DFT results

CaLa2ZrO6 (space group R3)
functional: DFT-PBEsol
calculated minimum direct band gap: 4.455 eV

AgGaSeTe (space group Cc)
functional: DFT-PBEsol
calculated minimum direct band gap: 0.221 eV

CuGa3P2Se2 (space group P-4m2, tetragonal), in the unit cell of CuAl3P2Se2
functional: HSEsol
calculated minimum direct band gap: 1.506 eV

ScAl2Ga2N5 (space group R3m, rhombohedral)
functional: r2SCAN+rVV10
calculated minimum direct band gap: 2.969 eV

NaMgAsO4 (space group I-4, tetragonal), under 20 GPa pressure
functional: M08-HX
calculated minimum direct band gap: 9.296 eV

CsRbOsO2F4 (space group Cm, monoclinic), (001) biaxial strain, ε = -1.5%
functional: B1WC
calculated minimum direct band gap: 2.911 eV

thortveitite-type lutetium pyrosilicate, (100) biaxial strain, ε = +1.5%
functional: DD-RSH-CAM+SOC
calculated minimum direct band gap: 8.666 eV
expt.: unstrained Lu2Si2O7 (C2/m): optical gap 7.15 eV (10 K, exciton peak in synchrotron VUV luminescence excitation)

Ca2LaTaO6 (space group C2/m, monoclinic)
functional: DFT-PBEsol
calculated minimum direct band gap: 3.618 eV

CaPdO3 (space group C2/m, monoclinic)
functional: PBEsol0
calculated minimum direct band gap: 4.055 eV

NaSr2AsO (space group P4/mmm, tetragonal)
functional: HSE12s
calculated minimum direct band gap: 1.160 eV
harmonic mean of the directional hole effective masses: 0.235 mₑ

Al3P2As (space group C222, orthorhombic), under 1.5 GPa pressure
functional: LDA+SOC
calculated minimum direct band gap: 1.296 eV

2H-cuprous aluminate, (11-20) biaxial strain, ε = -3.6%
functional: DFT-PBEsol
calculated minimum direct band gap: 2.403 eV

Sr6SnPbNF (space group F-43m, cubic)
functional: MS2
remark: doubtful: the gap is so narrow that the bands may be crossed or inverted
calculated minimum direct band gap: 0.063 eV

InGa3Te2Se2 (space group R3m, rhombohedral), (0001) biaxial strain, ε = -1%
functional: HSE06+D3(BJ)
calculated minimum direct band gap: 1.031 eV
E_strain: 1.747 meV/atom
avg. in-plane stress (+ = tension): -1.056 GPa

MgZnCd2Te4 (space group Cm, monoclinic)
functional: DFT-PBEsol
calculated minimum direct band gap: 1.046 eV

Rb2InBiI6 (space group R3, rhombohedral), under 4 GPa pressure
functional: DSH
calculated minimum direct band gap: 1.907 eV